First-principles data

## TiZrSn2Bi2 in P4mm, no. 99
PET-MAD-S 1.6 (machine-learned potential) results
remark: without LO-TO splitting
ω_max(Γ): 211 cm-1

## Pt3CuAl2 in P3m1, no. 156, (0001) biaxial strain, ε = +2.4%
EAM (force field) results
remark: doubtful: it relaxed to a cell whose proportions differ from the given one's by over 8%; without LO-TO splitting
ω_max(Γ): 273 cm-1

## Pb4S3Se in Pmmn, on the lattice of Hg4S3Se
r²SCAN results
remark: without LO-TO splitting
ω_max(Γ): 238 cm-1

## MoSTe in Cm, no. 8, uniaxial [010] strain of +1.5%
r2SCAN+D3(BJ) results
remark: without LO-TO splitting
ω_max(Γ): 411 cm-1

## MgZn4SSe4 in I-4m2, no. 119, keeping the CdZn4SSe4 lattice
r²SCAN results
remark: without LO-TO splitting
ω_max(Γ): 340 cm-1

## RbYSSe in R3m
GGA-PBEsol results
remark: without LO-TO splitting
ω_max(Γ): 252 cm-1

## RuAl7 in Fmmm, no. 69
PET-OMat-S (machine-learned potential) results
remark: without LO-TO splitting
ω_max(Γ): 353 cm-1

## CuBC4N4 in P-43m, -4.5% uniaxial strain along [001], other dimensions held
GGA-PBEsol results
remark: without LO-TO splitting
ω_max(Γ): 2305 cm-1

## KMgBi in P4/nmm, no. 129, at 4 GPa
DFT-LDA results
remark: without LO-TO splitting
ω_max(Γ): 281 cm-1

## NbRuIrCo in Pmmm, no. 47, (001) biaxial strain, ε = -1.6%
r²SCAN results
remark: without LO-TO splitting
ω_max(Γ): 219 cm-1

## LuGa2N3 in Imm2, no. 44
HSE results
remark: without LO-TO splitting
ω_max(Γ): 658 cm-1

## Ag2GeTe3 in Imm2, no. 44
r²SCAN results
remark: without LO-TO splitting
ω_max(Γ): 225 cm-1

## In3GaS4 in R3m
MACE-MPA-0+D3(BJ) (machine-learned potential) results
remark: without LO-TO splitting
ω_max(Γ): 311 cm-1

## 3R-NbS2 in R3m, no. 160
HSE06+D3(BJ) results
remark: without LO-TO splitting
ω_max(Γ): 410 cm-1
measured: highest zone-centre phonon 450 cm⁻¹ (3-layer polytype, Raman spectroscopy)

## MgCdPb2P4 in I-4, no. 82
r²SCAN results
remark: without LO-TO splitting
ω_max(Γ): 355 cm-1

## Ta4W in R-3m, -4.5% uniaxial strain along [11-20], other dimensions held
EAM (force field) results
remark: without LO-TO splitting
ω_max(Γ): 179 cm-1